Calculated properties

compound, space group, theory, fractional change in magnetic moment per fractional change in volume, inverse volume compressibility [GPa], measured
FePd3, Imm2, r2SCAN meta-GGA, 0.15, 175, "FePd3 (atomically ordered cubic (Cu3Au type), Pm-3m): bulk modulus = 183 GPa (high-pressure powder neutron diffraction)"
S8 Sn1 Ti4, "R-3m, No. 166", r2SCAN meta-GGA, 13.4, 37.9, -